Simulation summary

## chalcopyrite AgInS2
DFT-PBEsol results
mean atomic volume: 24 Å3/atom
expt.: volume = 24.16 Å³/atom (diffraction)

## InAl3P3Bi (space group P3m1, #156)
PET-OMat-S (machine-learned potential) results
bulk modulus K: 60 GPa

## Ag2Ga2Se3Te (space group R3m, #160)
HSE06+D3(BJ) results
theoretical energy band gap: 0.0 eV

## Na2HfI6 (space group R-3, #148)
PET-OMat-S+D3(BJ) (machine-learned potential) results
ΔEf: -1.4 eV atom⁻¹

## Ta2HfSiC4 (space group P3m1)
DFT-PBEsol results
lowest zone-center optical phonon frequency (negative if imaginary): 42.41 1/cm

## V3MoN4 (space group P-6m2, #187)
DFT-PBEsol results
bulk modulus K: 365 GPa

## Ti3S4Se2 (space group P3m1, #156), in the Hf3S4Se2 lattice
r2SCAN+D3(BJ) results
remark: without LO-TO splitting
highest-frequency Γ mode without LO–TO splitting: 324 1/cm

## Ba2TiSnS6 (space group Fm-3m)
DFT-HSE06 results
speed of sound (longitudinal, polycrystalline): 5.312 km s⁻¹
vt (polycrystal): 2.938 km s⁻¹
θD from elastic constants: 339.9 K

## K5ClI4 (space group Immm, #71)
MACE-MPA-0 (machine-learned potential) results
ΔEf: -1.7 eV atom⁻¹

## Cu2ZrSeS2 (space group Cm, #8)
DFT-PBEsol results
hole conductivity effective mass (directional harmonic mean): 0.527 m_0
GH: 23.16 GPa
E_VRH: 61.40 GPa
maximum zone-centre vibrational frequency of the computational cell: 352.5 1/cm
energy of mixing ΔE_mix (reference states: Cu2ZrS3 and Cu2ZrSe3, both in space group C2/m): 1.474 meV atom⁻¹
ν_VRH: 0.326

## InGa2P3 (space group P63mc)
DFT-r2SCAN results
mean atomic volume: 22 Å3/atom

## LiBiS2 (space group R-3m, #166), ε_biax = +1.5% in the (0001) plane
DFT-PBEsol results
lowest zone-center optical phonon frequency (negative if imaginary): 78.40 1/cm

## La2Rh (space group R-3m), -0.8% biaxial strain in the (0001) plane
DFT-r2SCAN results
mean atomic volume: 32 Å3/atom

## InGa2N3 (space group Imm2, #44), at 5 gigapascals
TM results
theoretical Eg^dir: 0.779 eV

## CdHgSe2 (space group Cm)
PBEsol+D3 results
mean atomic volume: 27 Å3/atom

## TiNbRu2 (space group P4/mmm), +2.4% shear strain between [100] and [001]
DFT-r2SCAN results
mean distance to the closest neighbouring atom: 2.667 Å
shortest bond length from Ru to its first coordination sphere: 2.667 Å
longest Ru bond length in the first coordination shell: 2.728 Å

## GeTiO4 (space group Cmmm)
PET-OMAD-S (machine-learned potential) results
mean atomic volume: 10 Å3/atom

## Nb5V (space group Cmmm, #65)
DFT-PBEsol results
bulk modulus K: 181 GPa

## SrMnGe (space group P4/nmm, #129)
SevenNet-0 (machine-learned potential) results
lowest zone-center optical phonon frequency (negative if imaginary): 62.08 1/cm

## AuAgCuZn (space group F-43m, #216)
DFT-PBEsol results
lowest zone-center optical phonon frequency (negative if imaginary): 111.9 1/cm
electron-phonon coupling parameter: 0.367
mean free path of electrons at 300 K: 14.03 nm

## BaMg2In2 (space group I4/mmm, #139), in the BaMg2Au2 lattice
DFT (LDA) results
remark: without LO-TO splitting
highest-frequency Γ mode without LO–TO splitting: 291 1/cm

## WRuAl2 (space group Amm2, #38)
DFT-PBEsol results
mean atomic volume: 14 Å3/atom

## LaBiSc2O6 (space group Imm2, #44)
DFT-r2SCAN results
remark: doubtful
hole conductivity effective mass (directional harmonic mean): 2.751 m_0

## SnGe5 (space group P3m1), at 1.5 GPa
SevenNet-l3i5 (machine-learned potential) results
mean atomic volume: 25 Å3/atom